Computed values

We ran PET-MAD-S 1.6 (machine-learned potential) on ordered Al0.8Ga0.2Sb in I-4 and found that its lowest q = 0 optical phonon frequency ν_opt (minus sign if imaginary) is 70.58 cm^-1.
When Ir8Ni in I4/mmm (+0.75% uniaxial strain along [100]) is calculated with HSE06, the N(E) within ~0.2 eV of EF is 0.853 states/eV per atom, the strain energy Es is 1.274 meV per atom and the σ (uniaxial, tension positive) is 3.957 GPa.
We ran PET-OMat-S (machine-learned potential) on Al5Ag2Ta in I4/mmm and found that its K0 is 98 GPa.
When GaHg2AuTe4 in I-42m is calculated with r²SCAN, the ρ is 7.480 g/cm³, the ⟨dNN⟩ is 2.716 Å, the unit-cell edge length a is 6.393 Å, the c lattice constant is 12.80 Å and the average Au-site bond length (4 nearest neighbors) is 2.745 Å.
We ran r²SCAN on hexagonal tricobalt nitride (moments aligned ferromagnetically) and found that its N(E) within ~0.2 eV of EF is 0.951 states/eV per atom, its degree of spin polarisation around EF is -69.14 % and its largest local spin magnetic moment μ_spin is 1.298 Bohr magnetons.
We ran MACE-MPA-0 (machine-learned potential) on Ru3Ge in Fm-3m (in the Fe3Ge lattice) and found that its stiffness matrix element C11 is 478.7 GPa, its stiffness matrix element C12 is 495.9 GPa and its stiffness matrix element C44 is 178.8 GPa.
We ran MACE-MPA-0 (machine-learned potential) on Mn4MgSe2Te3 in I-4m2 and found that its lowest q = 0 optical phonon frequency ν_opt (minus sign if imaginary) is 34.36 cm^-1.
When NbCuO3 in P21/c ((001) in-plane biaxial strain of -1%) is calculated with r²SCAN, the longest O–neighbour distance in the first coordination sphere is 2.235 Å and the relative change in the (001) interplanar spacing is 1.298 %.
When ordered Al0.875In0.125As in P-3m1 is calculated with r2SCAN+D3(BJ), the volume per atom is 18 A^3/atom.
We ran rVV10 on C10H4N2S2 in P21/c and found that its ΔHf is 0.1 eV per atom.
When Fe6HfGe6 in P6/mmm ((10-10) in-plane biaxial strain of -2.4%) is calculated with AM05, the calculated electronic band gap is 0.0 eV.
We ran HSE06 on BaNa4As2 in R-3m ((10-10) in-plane biaxial strain of +1%) and found that its calculated electronic band gap is 1.1 eV.
When ordered Cs0.5Rb0.5LiCdTe2 in C222 is calculated with r²SCAN, the calculated lowest direct band-gap energy E_dir is 2.007 eV.
When In5GaP4Sb2 in Pmm2 (+0.8% biaxial strain in the (010) plane) is calculated with BEEF-vdW, the volume per atom is 29 A^3/atom.
We ran PET-OMat-S (machine-learned potential) on HgMn3S4 in Pmm2 (remark: not the ground state) and found that its lowest q = 0 optical phonon frequency ν_opt (minus sign if imaginary) is 32.71 cm^-1.
When Sn2MgBr6 in C2/m is calculated with LDA (remark: doubtful: it includes the strain energy of another functional's geometry), the ΔHf is -1.3 eV per atom.
When Ti3Mo3CN5 in P3m1 is calculated with r²SCAN, the ρ is 7.182 g/cm³, the ⟨dNN⟩ is 2.122 Å, the unit-cell edge length a is 2.976 Å, the c lattice constant is 15.48 Å and the average Mo-site bond length (6 nearest neighbors) is 2.185 Å.
When LaPtGaSi in Cmcm is calculated with rev-vdW-DF2, the ΔHf is -1.0 eV per atom.
When unstrained SnPt (P63/mmc) is measured, the volume is 19.81 Å³/atom (diffraction). When NiAs-type SnPt in P63/mmc ((11-20) in-plane biaxial strain of +2.25%) is calculated with BEEF-vdW, the volume per atom is 22 A^3/atom.
When MgPb4SeTe4 in I4/mmm is calculated with GGA-PBEsol, the lowest q = 0 optical phonon frequency ν_opt (minus sign if imaginary) is -130.4 cm^-1, the onset of the high-absorption region (α ≥ 10/μm) is 1.226 eV, the reflectance at 589 nm is 63.23 %, the n at 589 nm is 5.276, the imaginary part of the refractive index at 589 nm is 4.243 and the n at 193 nm is 1.431.
We ran r²SCAN on TlSrO6Br in P312 (remark: doubtful: two programs disagree under PBEsol) and found that its ΔHf is -0.7 eV per atom.
We ran MACE-MPA-0 (machine-learned potential) on Nb2SrBa3O9 in P-3m1 (uniaxial [11-20] strain of +2.4%) and found that its strain energy Es is 3.729 meV per atom and its σ (uniaxial, tension positive) is 3.005 GPa.
When Sn2PbS3 in I4/mmm (on the lattice of Sn2HgS3) is calculated with rVV10, the K0 is 73 GPa.
When WLiRbO4 in P63 is calculated with AM05 (remark: doubtful), the orientationally averaged effective hole mass (harmonic average) is 4.870 mₑ.
When LaIr2Zn2 in I4/mmm (+1.8% shear strain between [100] and [001]) is calculated with BLYP, the N(E) within ~0.2 eV of EF is 0.425 states/eV per atom, the strain energy Es is 0.450 meV per atom and the shear stress τ is 0.365 GPa.
We ran GGA-PBEsol on SnIn2Au4Ca in R-3m and found that its lowest q = 0 optical phonon frequency ν_opt (minus sign if imaginary) is 22.48 cm^-1.
When Pb2TiTaO6 in P4/mmm is calculated with r²SCAN, the ρ is 9.508 g/cm³, the ⟨dNN⟩ is 2.140 Å, the unit-cell edge length a is 4.004 Å, the c lattice constant is 8.051 Å and the average Ta-site bond length (6 nearest neighbors) is 1.999 Å.
When CaSeO3 in P21/c (+0.75% biaxial strain in the (010) plane) is calculated with r2SCANh, the calculated electronic band gap is 5.5 eV.
When CaAl2O4 in P21/m is calculated with r²SCAN, the calculated electronic band gap is 5.7 eV.
We ran LDA on NiZrHf2Si4 in Pmm2 and found that its N(E) within ~0.2 eV of EF is 0.378 states/eV per atom.
We ran PET-OMat-S (machine-learned potential) on TlWF6 in R-3 and found that its stiffness matrix element C11 is 0.71 GPa, its stiffness matrix element C12 is 0.69 GPa, its stiffness matrix element C13 is 0.85 GPa, its stiffness matrix element C33 is 3.99 GPa and its stiffness matrix element C44 is -3.18 GPa.
When TiW2Mn in P4/nmm is calculated with SevenNet-l3i5 (machine-learned potential), the volume per atom is 15 A^3/atom.